Calculated properties

BEEF-vdW gives hexagonal PdSe in #194 an elastic modulus C13 of 79.28 GPa, an elastic modulus C33 of 143.2 GPa, an elastic modulus C44 of 12.51 GPa and a Voigt-Reuss-Hill Poisson ratio ν_VRH of 0.456.

GGA-PBEsol gives rhombohedral Cr3Cu2SbS8 in #166 an elastic modulus C13 of 69.36 GPa, an elastic modulus C33 of 180.2 GPa, an elastic modulus C44 of 42.62 GPa, a largest single-site spin moment (m_max) of 2.554 μ_B, a Voigt-Reuss-Hill Poisson ratio ν_VRH of 0.307 and a v_L (polycrystal) of 5.806 km/s.

GGA-PBEsol gives Ti5Cu4Al in P4/mmm (on the lattice of Ti5Ru4Al) an elastic modulus C13 of 130.8 GPa, an elastic modulus C33 of 147.5 GPa, an elastic modulus C44 of 74.51 GPa, a largest single-site spin moment (m_max) of 0.577 μ_B, a Voigt-Reuss-Hill Poisson ratio ν_VRH of 0.378 and a v_L (polycrystal) of 5.556 km/s.

r²SCAN+D3(BJ) gives rhombohedral CdTe in #166 an elastic modulus C13 of 10.02 GPa, an elastic modulus C33 of 24.98 GPa, an elastic modulus C44 of 8.85 GPa and a Voigt-Reuss-Hill Poisson ratio ν_VRH of 0.279. Measurements on CdTe (F-43m) find a Poisson's ratio of 0.4.

GGA-PBEsol gives bct Sn in #139 an elastic modulus C13 of 54.18 GPa, an elastic modulus C33 of 51.16 GPa, an elastic modulus C44 of 23.46 GPa, a Voigt-Reuss-Hill Poisson ratio ν_VRH of 0.428, a v_L (polycrystal) of 2.895 km/s and a v_t (polycrystal) of 1.025 km/s. When Sn (I41/amd) is measured, the longitudinal speed of sound is 3.32 km/s (polycrystal, 295 K) and the transverse speed of sound is 1670 m/s (298 K, rolled). When Sn (beta (white tin), I41/amd) is measured, the Poisson's ratio is 0.33.

HSE predicts that trigonal Ca2CN2H2 in #164 (in the unit cell of Sr2CN2H2) has an elastic modulus C13 of 12.30 GPa, an elastic modulus C33 of 56.32 GPa, an elastic modulus C44 of 20.74 GPa, a Voigt-Reuss-Hill Poisson ratio ν_VRH of 0.183, a v_L (polycrystal) of 5.383 km/s and a v_t (polycrystal) of 3.353 km/s.

BEEF-vdW predicts that trigonal Hf2LiN3 in #164 has an elastic modulus C13 of 36.96 GPa, an elastic modulus C33 of 202.8 GPa, an elastic modulus C44 of 45.42 GPa, a Voigt-Reuss-Hill Poisson ratio ν_VRH of 0.252, a v_L (polycrystal) of 5.159 km/s and a v_t (polycrystal) of 2.972 km/s.

GGA-PBEsol predicts that tetragonal Li3PSe4 in #121 has an elastic modulus C13 of 26.68 GPa, an elastic modulus C33 of 29.18 GPa, an elastic modulus C44 of 14.66 GPa, a Voigt-Reuss-Hill Poisson ratio ν_VRH of 0.369, a v_L (polycrystal) of 3.429 km/s and a v_t (polycrystal) of 1.563 km/s.

GGA-PBEsol predicts that tetragonal In2ZnTi in #123 has an elastic modulus C13 of 60.10 GPa, an elastic modulus C33 of 167.4 GPa, an elastic modulus C44 of 55.45 GPa, a Voigt-Reuss-Hill Poisson ratio ν_VRH of 0.257, a v_L (polycrystal) of 4.660 km/s and a v_t (polycrystal) of 2.667 km/s.

rVV10 predicts that trigonal Ca6SO2Br6 in #162 has an elastic modulus C13 of 12.83 GPa, an elastic modulus C33 of 39.27 GPa, an elastic modulus C44 of 7.42 GPa and a Voigt-Reuss-Hill Poisson ratio ν_VRH of 0.306.

GAM gives CdSnTe2 in P4/mmm (on the lattice of PbSnTe2) an elastic modulus C13 of 11.77 GPa, an elastic modulus C33 of 32.95 GPa, an elastic modulus C44 of 14.17 GPa, a Voigt-Reuss-Hill Poisson ratio ν_VRH of 0.229, a v_L (polycrystal) of 2.573 km/s and a v_t (polycrystal) of 1.526 km/s.

r²SCAN+rVV10 predicts that rhombohedral ordered WSe1.5Te0.5 in #160 has an elastic modulus C13 of 13.24 GPa, an elastic modulus C33 of 43.48 GPa, an elastic modulus C44 of 14.87 GPa and a Voigt-Reuss-Hill Poisson ratio ν_VRH of 0.212.

GGA-PBEsol gives Ta2ZnC in R-3m an elastic modulus C13 of 119.7 GPa, an elastic modulus C33 of 289.0 GPa, an elastic modulus C44 of 112.3 GPa, a Voigt-Reuss-Hill Poisson ratio ν_VRH of 0.282, a v_L (polycrystal) of 5.027 km/s and a v_t (polycrystal) of 2.771 km/s.

r²SCAN predicts that tetragonal Ni2PdPtMn2 in #123 has an elastic modulus C13 of 150.3 GPa, an elastic modulus C33 of 200.8 GPa, an elastic modulus C44 of 103.0 GPa, a largest single-site spin moment (m_max) of 3.962 μ_B, a Voigt-Reuss-Hill Poisson ratio ν_VRH of 0.317 and a v_L (polycrystal) of 4.923 km/s.

HSE gives tetragonal VW2O6 in #136 an elastic modulus C13 of 181.2 GPa, an elastic modulus C33 of 451.0 GPa, an elastic modulus C44 of 128.3 GPa, a largest single-site spin moment (m_max) of 1.631 μ_B, a Voigt-Reuss-Hill Poisson ratio ν_VRH of 0.294 and a v_L (polycrystal) of 7.235 km/s.

r²SCAN gives D022-Al3Mg an elastic modulus C13 of 51.91 GPa, an elastic modulus C33 of 117.7 GPa, an elastic modulus C44 of 45.51 GPa, a Voigt-Reuss-Hill Poisson ratio ν_VRH of 0.270, a v_L (polycrystal) of 7.162 km/s and a v_t (polycrystal) of 4.022 km/s.

GGA-PBEsol gives Be4CdTe5 in I-4m2 an elastic modulus C13 of 40.86 GPa, an elastic modulus C33 of 91.22 GPa, an elastic modulus C44 of 37.37 GPa, a median optical excitation energy of 4.903 eV, a Voigt-Reuss-Hill Poisson ratio ν_VRH of 0.264 and a v_L (polycrystal) of 4.258 km/s.

GGA-PBEsol predicts that tetragonal ScCd2CuTe4 in #121 has an elastic modulus C13 of 41.67 GPa, an elastic modulus C33 of 53.91 GPa, an elastic modulus C44 of 14.90 GPa, a Voigt-Reuss-Hill Poisson ratio ν_VRH of 0.390, a v_L (polycrystal) of 3.331 km/s and a v_t (polycrystal) of 1.412 km/s.

GGA-PBEsol gives hexagonal TlHF2 in #194 an elastic modulus C13 of 22.71 GPa, an elastic modulus C33 of 37.82 GPa, an elastic modulus C44 of 2.26 GPa, a Voigt-Reuss-Hill Poisson ratio ν_VRH of 0.434 and a v_L (polycrystal) of 2.343 km/s.

GGA-PBEsol predicts that tetragonal Zn3Hg2S4Se in #119 has an elastic modulus C13 of 59.16 GPa, an elastic modulus C33 of 89.07 GPa, an elastic modulus C44 of 33.83 GPa, a Voigt-Reuss-Hill Poisson ratio ν_VRH of 0.342, a v_L (polycrystal) of 4.087 km/s and a v_t (polycrystal) of 2.002 km/s.

optB88-vdW predicts that rhombohedral TlLaSe2 in #166 has an elastic modulus C13 of 27.24 GPa, an elastic modulus C33 of 56.72 GPa, an elastic modulus C44 of 24.60 GPa, a Voigt-Reuss-Hill Poisson ratio ν_VRH of 0.272, a v_L (polycrystal) of 3.236 km/s and a v_t (polycrystal) of 1.812 km/s.

GGA-PBEsol predicts that Li2MgSnTe4 in I-4 has an elastic modulus C13 of 22.44 GPa, an elastic modulus C33 of 34.11 GPa, an elastic modulus C44 of 13.09 GPa, a Voigt-Reuss-Hill Poisson ratio ν_VRH of 0.343, a v_L (polycrystal) of 2.929 km/s and a v_t (polycrystal) of 1.433 km/s.

r²SCAN gives tetragonal LuBaTe2Br in #123 an elastic modulus C13 of 14.05 GPa, an elastic modulus C33 of 95.89 GPa, an elastic modulus C44 of 14.04 GPa, a Voigt-Reuss-Hill Poisson ratio ν_VRH of 0.274, a v_L (polycrystal) of 3.460 km/s and a v_t (polycrystal) of 1.931 km/s.

r²SCAN predicts that tetragonal CrRuLaSi2 in #119 has an elastic modulus C13 of 75.39 GPa, an elastic modulus C33 of 152.7 GPa, an elastic modulus C44 of 83.47 GPa, a largest single-site spin moment (m_max) of 2.808 μ_B, a Voigt-Reuss-Hill Poisson ratio ν_VRH of 0.245 and a v_L (polycrystal) of 5.691 km/s.

r²SCAN gives D022 TaAl3 in I4/mmm an elastic modulus C13 of 60.38 GPa, an elastic modulus C33 of 302.2 GPa, an elastic modulus C44 of 117.0 GPa, a Voigt-Reuss-Hill Poisson ratio ν_VRH of 0.183, a v_L (polycrystal) of 6.541 km/s and a v_t (polycrystal) of 4.076 km/s.

r²SCAN predicts that hexagonal BiLiSr in #187 has an elastic modulus C13 of 7.00 GPa, an elastic modulus C33 of 67.57 GPa, an elastic modulus C44 of 13.85 GPa, a Voigt-Reuss-Hill Poisson ratio ν_VRH of 0.211, a v_L (polycrystal) of 3.283 km/s and a v_t (polycrystal) of 1.988 km/s.

r²SCAN gives trigonal B3NP2 in #156 an elastic modulus C13 of 59.03 GPa, an elastic modulus C33 of 545.7 GPa, an elastic modulus C44 of 165.2 GPa, a Voigt-Reuss-Hill Poisson ratio ν_VRH of 0.193, an estimated Vickers hardness (empirical correlation) of 23.26 GPa and a v_L (polycrystal) of 11.50 km/s.

GGA-PBEsol predicts that tetragonal InAg6V in #123 (remark: not the ground state) has an elastic modulus C13 of 104.2 GPa, an elastic modulus C33 of 123.8 GPa, an elastic modulus C44 of 60.14 GPa, a largest single-site spin moment (m_max) of 2.623 μ_B, a Voigt-Reuss-Hill Poisson ratio ν_VRH of 0.371 and a v_L (polycrystal) of 3.939 km/s.

BEEF-vdW predicts that rhombohedral LuMg2SbO6 in #146 has an elastic modulus C13 of 81.90 GPa, an elastic modulus C33 of 228.0 GPa, an elastic modulus C44 of 85.41 GPa, a Voigt-Reuss-Hill Poisson ratio ν_VRH of 0.258, a v_L (polycrystal) of 6.400 km/s and a v_t (polycrystal) of 3.654 km/s.

r²SCAN predicts that GdPdGe in P-62m has an elastic modulus C13 of 84.94 GPa, an elastic modulus C33 of 162.9 GPa, an elastic modulus C44 of 54.94 GPa, a largest single-site spin moment (m_max) of 7.100 μ_B, a Voigt-Reuss-Hill Poisson ratio ν_VRH of 0.306 and a v_L (polycrystal) of 4.273 km/s.

GGA-PBEsol predicts that Ba2BiI in R-3m has an elastic modulus C13 of 15.67 GPa, an elastic modulus C33 of 25.33 GPa, an elastic modulus C44 of 15.97 GPa, a Voigt-Reuss-Hill Poisson ratio ν_VRH of 0.263, a v_L (polycrystal) of 2.577 km/s and a v_t (polycrystal) of 1.462 km/s.

HSE06+D3(BJ) gives rhombohedral Bi2Sr3O4Te2 in #166 an elastic modulus C13 of 36.10 GPa, an elastic modulus C33 of 85.46 GPa, an elastic modulus C44 of 30.36 GPa, a Voigt-Reuss-Hill Poisson ratio ν_VRH of 0.295, a v_L (polycrystal) of 3.775 km/s and a v_t (polycrystal) of 2.037 km/s.